Compound, Symmetry, Case, Theory, Remark, Result, measured
BaCaIrO4, I4mm, -, MACE-MPA-0 (machine-learned potential), -, E_form -2.0 eV/atom, -
lithium hexafluorozirconate, P-31m, "biaxial ε_∥ = -1%, (0001) plane", SCAN, -, V/N 11 A^3/atom, unstrained Li2ZrF6 (P-31m): volume = 11.09 Å³/atom (diffraction)
Ge4P2BrCl, -, "sheet, +6% uniaxial strain in its plane, at right angles to a shortest lattice vector", HSE06, doubtful, ionization potential (IP) 5.7 eV, -
Ga3P2As, Imm2, -, HSE06@PBE, -, computed energy gap 1.9 eV, -
AuAgSn3, C2, -, PBEsol, -, E_form -0.1 eV/atom, -
Mn2RhCoGe2, P-6m2, -, AM05, -, V/N 13 A^3/atom, -
HfMoN2, P-3m1, -, PBEsol, doubtful, electronic density of states near the Fermi level (within about 0.2 eV) 0.406 states/eV per atom, -
scandium aluminate, R3m, -, GW (G0W0@PBE), -, "computed direct gap E_g,dir 6.416 eV", -
HInO2, Pmn21, -3.6% biaxial strain in the (001) plane, PBE0@PBE, -, computed energy gap 4.1 eV, "HInO2 (Pmn21): optical gap = 3.7 eV (at an unstated temperature, by diffuse reflectance, on a powder)"
RuVO4, Cmmm, "biaxial ε_∥ = -0.5%, (001) plane", TPSS, -, computed energy gap 0.0 eV, -
hcp ruthenium metal, P63/mmc, -, LDA, -, V/N 13 A^3/atom, volume = 13.57 Å³/atom (diffraction)
Hf2Zr5CN6, Cm, "biaxial ε_∥ = -1.2%, (001) plane", PBEsol, -, electronic density of states near the Fermi level (within about 0.4 eV) 0.286 states/eV per atom; total energy per atom referenced to zero strain 5.763 meV atom⁻¹; average in-plane stress (σ_xx + σ_yy)/2 (tensile > 0) -6.451 GPa, -
PdCuCoSn, P3m1, -, PBEsol, without LO-TO splitting, maximum zone-center phonon frequency (no LO-TO splitting) 287 cm-1, -
SnTi2O6, C2, -, SevenNet-l3i5+D3(BJ) (machine-learned potential), -, V/N 18 A^3/atom, -
Hf2Ta3WC6, C2, uniaxial [100] strain of +2%, SevenNet-l3i5 (machine-learned potential), -, V/N 12 A^3/atom, -
NbSn2S6, P-3m1, -, LDA, doubtful: it includes the strain energy of another functional's geometry, E_form -0.7 eV/atom, -
TeSe2, P43212, -, PBE, -, "computed direct gap E_g,dir 0.931 eV", -
In, I41/amd, -, revTPSS, -, electronic density of states near the Fermi level (within about 0.2 eV) 0.522 states/eV per atom; average v_F 13.49 10⁵ m/s, -
NbReS4, -, "freestanding sheet, +2.4% in-plane biaxial strain", r2SCAN, -, electron effective mass 1.29 m₀, -
ordered MnS0.5Se0.5, C222, "+3.38% shear, axes [001] and [100]", PBEsol, -, maximum spin magnetic moment on a single atom 3.935 μB, -
BaH2, Pnma, -1.2% uniaxial strain along [100], GLLB-SC, -, "computed direct gap E_g,dir 5.938 eV", -
γ-gallium(II) selenide, R3m, "biaxial ε_∥ = +0.8%, (0001) plane", SevenNet-0+D3(BJ) (machine-learned potential), -, V/N 25 A^3/atom, unstrained GaSe (P63/mmc): volume = 24.13 Å³/atom (diffraction)
Sm2Ni9Zn3, C222, -, PBE, -, E_form -0.2 eV/atom, -
ordered WSe1.5Te0.5, P3m1, -, PBE+D3(BJ), -, E_form -0.4 eV/atom, -